First-principles data

Within r2SCAN0, the Se<sub>N</sub> defect (5-fold site) in Rb<sub>2</sub>N<sub>3</sub>I (No. 127) (1 out of 12) (remark: doubtful) is found to have a calculated widest gap near the Fermi level of 2.663 eV.
Within HISS, vanadium on the Te site in MnLi<sub>2</sub>TeO<sub>6</sub> (No. 146) (1 out of 4) (remark: doubtful: the run may have ended in a false, metastable or unconverged electronic or spin state) is found to have a calculated widest gap near the Fermi level of 2.381 eV and a calculated gap between filled and empty levels of 0.000 eV.
Within HSE06, chalcopyrite CdSnAs2 (I-42d) is found to have a calculated widest gap near the Fermi level of 0.207 eV and a calculated gap between filled and empty levels of 0.207 eV. Experiment gives it a band gap of 0.23 eV (chalcopyrite, infrared absorption).
The Cd<sub>Au</sub> defect in AuKRbAs (No. 40) (1 out of 8) was studied in r2SCAN, where its calculated widest gap near the Fermi level equals 1.056 eV and its calculated gap between filled and empty levels equals 0.000 eV.
The V<sub>Hf</sub>[0] defect (site 2 of 2) in Hf<sub>3</sub>GeO<sub>8</sub> (No. 10) (24-atom supercell) was studied in HSE06, where its calculated widest gap near the Fermi level equals 1.720 eV, its calculated gap between filled and empty levels equals 1.659 eV, its net spin moment of the cell equals 4 μB and its largest spin moment on one atom equals 0.672 μB.
The V<sub>O</sub>[0] defect (site 4 of 9) in Ti<sub>3</sub>Pb<sub>2</sub>BaO<sub>9</sub> (No. 6) (30-atom supercell) was studied in PBEsol (remark: doubtful: the moment doesn't fit the electron count, so bands are partly filled on this k-mesh), where its calculated widest gap near the Fermi level equals 1.844 eV and its calculated gap between filled and empty levels equals 0.000 eV.
The Cu<sub>Sn</sub> defect in SnS<sub>2</sub> (No. 227) (dopant: Cu, 6.25%) was studied in HSE06 (remark: doubtful), where its calculated widest gap near the Fermi level equals 0.786 eV. Experiment gives undoped SnS2 (hexagonal, P-3m1) a band gap of 2.3 eV.
Within HSE06, the Ag<sub>Cd</sub> defect (site 3 of 4) in Zn<sub>2</sub>Cd<sub>4</sub>S<sub>3</sub>Te<sub>3</sub> (No. 1) (1 out of 8) is found to have a calculated widest gap near the Fermi level of 0.961 eV and a calculated gap between filled and empty levels of 0.000 eV.
Within HSE12s, Al<sub>3</sub>Ga<sub>3</sub>PAs<sub>5</sub> (No. 1) is found to have a calculated widest gap near the Fermi level of 2.012 eV and a calculated gap between filled and empty levels of 2.012 eV.
Within HSE06, the V<sub>P</sub>[0] defect in CdSiAsP (No. 24) (32-atom supercell) is found to have a calculated widest gap near the Fermi level of 0.329 eV and a calculated gap between filled and empty levels of 0.000 eV.
Within HSE06, the V<sub>As</sub>[0] defect in a sheet of AsP (32-atom supercell) (remark: doubtful: a missing or small moment may come from starting with too little spin, or none) is found to have a calculated widest gap near the Fermi level of 1.193 eV and a calculated gap between filled and empty levels of 0.000 eV.
The Br<sub>S</sub> defect (site 4 of 6) in TlSbP<sub>2</sub>S<sub>6</sub> (No. 4) (1 out of 24) was studied in HSE06, where its calculated widest gap near the Fermi level equals 1.830 eV and its calculated gap between filled and empty levels equals 0.000 eV. Experimentally, undoped TlSbP2S6 (P21) has a band gap of 2.34 eV (powder, diffuse reflectance).
The Pb<sub>Na</sub> defect in LiNaS (No. 129) (dopant: Pb, 6.25%) was studied in r2SCAN+rVV10, where its calculated widest gap near the Fermi level equals 2.053 eV and its calculated gap between filled and empty levels equals 0.871 eV.
The Sn<sub>Ga</sub> defect (next to 4 Sb) in Al<sub>2</sub>Ga<sub>4</sub>AsSb<sub>5</sub> (No. 1) (1 out of 12) was studied in HSE06 (remark: doubtful: the k-mesh, or the interpolation on it, may be too coarse), where its calculated widest gap near the Fermi level equals 0.917 eV.
Bi substituting for Se (site 6 of 7) in W3MoSSe7 (Pm) (1 in 14) was studied in DD-r2SCANH, where its calculated widest gap near the Fermi level equals 0.869 eV and its calculated gap between filled and empty levels equals 0.000 eV.
Within HSE06, the Ti<sub>V</sub> defect (5-fold site) in V<sub>2</sub>Ba<sub>2</sub>O<sub>7</sub> (No. 2) (1 out of 8) is found to have a calculated widest gap near the Fermi level of 2.348 eV, a calculated gap between filled and empty levels of 2.348 eV, a net spin moment of the cell of 1 μB and a largest spin moment on one atom of 0.765 μB.